Computed values

Crystal, Symmetry, System, Method, Remark, Result, observed
GeSi5N8, Pm, "Al substituting for Si (site 3 of 5), 1 in 10", PET-OMat-S (machine-learned potential), -, substitution energy E_sub 0.72 eV, -
LaYHf2O7, Imma, "neutral O vacancy (site 3 of 4), 44-atom cell, from the pure elements", DFT (PBEsol), -, ΔEf 5.65 eV, -
Al2InGa2P3As2, Cm, "(010) slab, 8.0 Å film", PBE+D3(BJ), -, ionization potential 5.24 eV, -
W2Mo, P-3m1, "(10-10) slab, 11.5 Å film", EAM (force field), -, surface energy σ 2.99 J m-2, -
Al4GeO8, C2/m, -, HSE06@PBE, -, theoretical smallest direct gap 5.967 eV, -
wurtzite GaSb, P63mc, "(10-10) surface, 14.9 Å film", PET-MAD-S 1.6 (machine-learned potential), -, surface energy σ 0.49 J m-2, -
α-SnO, P4/nmm, "sheet, 1 layer", DFT-LDA, -, ionization potential 5.64 eV, "SnO (P4/nmm): ionisation energy 4.65 eV (film, p-type, measured in air, photoelectron spectroscopy in air)"
FeSi-type RuSi, P213, -, DFT (PBE), -, volume per atom 13.3 Å³ per atom, -
In2Sb2Se3Te3, Imm2, -, DFT (PBEsol), -, DOS within ~0.4 eV of EF 0.399 states/eV per atom, -
MoAlB MAB phase, Cmcm, "neutral Mo vacancy, 30-atom cell", DFT (PBEsol), -, DOS within ~0.4 eV of EF 0.288 states/eV per atom, -
ordered AlSe0.5S0.5, P63mc, "two-dimensional structure, 3 layers", r²SCAN+D4, -, EA 4.15 eV, -
α-GeSe, Pnma, "sheet, 2 layers", DFT (PBEsol), -, EA 3.62 eV, GeSe (Pnma): electron affinity 4.27 eV (ionisation energy less the band gap)
BiSbSeTe2, R3m, -, GLLB-SC, doubtful: the gap is so narrow that the bands may be inverted, harmonic average of the effective mass of holes over crystal directions 0.101 m_0, -
YSi2TaO8, I-4, "neutral O vacancy (site 1 of 2), 24-atom cell", AM05, -, theoretical largest gap near EF 1.349 eV; theoretical ε(lowest unoccupied) − ε(highest occupied) 1.235 eV, -
ringwoodite (magnesium orthosilicate), -, -, HSE06@PBE, -, theoretical largest gap near EF 6.957 eV; theoretical ε(lowest unoccupied) − ε(highest occupied) 6.957 eV, "Mg2SiO4 (forsterite, Pnma): band gap 8.7 eV (300 K, normal-incidence specular reflectance)"
HfRh3, Pm-3m, -, r2SCAN meta-GGA, -, unit cell dimension a 3.916 Å, a = 3.912 Å (Cu3Au type)
Nb (niobium), Im-3m, "(311) slab, 4.5 Å film", PW91, -, WF 3.72 eV, work function 4.29 eV ((311) face)
In2SeS, Pmn21, -, r2SCAN meta-GGA, doubtful: it includes the strain energy of another functional's geometry, E_form -0.66 eV per atom, -
Mg2AsI, R3m, "(11-20) surface, 6.7 Å film", PET-OMat-S (machine-learned potential), -, surface energy σ 0.29 J m-2, -
Al3Ga3As4P2, Cm, -, WC, -, E_form -0.42 eV per atom, -
Fe6PtPd, P4/mmm, "Ni substitutional on Fe (site 2 of 2), 1 in 24", r2SCAN meta-GGA, -, DOS within ~0.4 eV of EF 0.773 states/eV per atom; spin polarization around the Fermi energy -68.56 %; total spin moment per cell 70.48 μ_B; largest local spin magnetic moment μ_spin 3.039 μ_B, -
Sn2PtS2Se4, Cm, "two-dimensional structure, 2 layers", DFT (PBE), doubtful, ionization potential 5.66 eV, -
RuRh, R-3m, -, DFT (PBE), -, unit cell dimension a 2.692 Å; unit cell dimension c 13.29 Å, -
Bi2Sb4Se6Te3, C2/m, "two-dimensional structure, 1 layer", r²SCAN+D3(BJ), -, average nearest-neighbor distance 2.862 Å; geometric thickness (center to center of the outermost atoms) 7.276 Å; unit cell dimension a 4.131 Å; length of lattice vector b 21.51 Å, -